Task: estimate the r2SCAN meta-GGA result for YNi₃Si₃ (I4/mmm).
Answer: interband ε2 (0.5 eV) 38, interband ε2 (0.75 eV) 24, interband ε2 (1 eV) 26, interband ε2 (1.25 eV) 16, interband ε2 (1.5 eV) 11 and interband ε2 (2 eV) 12

Task: estimate the r2SCAN meta-GGA result for CaRh₃B₂ (P6/mmm) (remark: metallic, and in good metals electrons carry most of the heat).
Answer: electronic thermal conductivity by Wiedemann Franz at 300 K 78 W/(m K), bulk over shear modulus 1.85, longitudinal sound speed 6.72 km/s, transverse sound speed 3.77 km/s, mean sound speed 4.19 km/s, Debye temperature 531 K and minimum lattice thermal conductivity 1.4 W/(m K)

Q: What does r2SCAN meta-GGA give for CuPd5Se8 (F-43m)?
A: The states at the Fermi level is 0.50 per eV per atom.

Q: What does r2SCAN+rVV10 give for C22H18Cr2HgO10 (P-1)?
A: The theoretical band gap is 2.67 eV.

Task: estimate the r2SCAN meta-GGA result for Ba3Cu4Zn2 (C2/m).
Answer: width of hyperbolic range 0.00 eV and mean interband ε2 from 800 to 2500 nm 38

Task: estimate the HSE06 hybrid DFT result for SrHgGeSe₄ (Ama2).
Answer: theoretical least direct gap 1.98 eV, theoretical band gap with spin-orbit coupling 1.94 eV and theoretical least direct gap with spin-orbit coupling 1.94 eV
Experiment gives it a band gap of 2.42 eV (powder).

Task: estimate the r2SCAN meta-GGA result for Co₂CrAl (P4/mmm).
Answer: mean spins with what they induce (Co) 0.85 μB and mean spins with what they induce (Cr) 1.45 μB

Q: What does r2SCAN meta-GGA give for Sr₄Zr₄O₁₁ (Pm)?
A: The mean Bader basin volume (Sr) is 17.0 Å³, the mean Bader basin volume (Zr) is 12.9 Å³ and the mean Bader basin volume (O) is 14.5 Å³.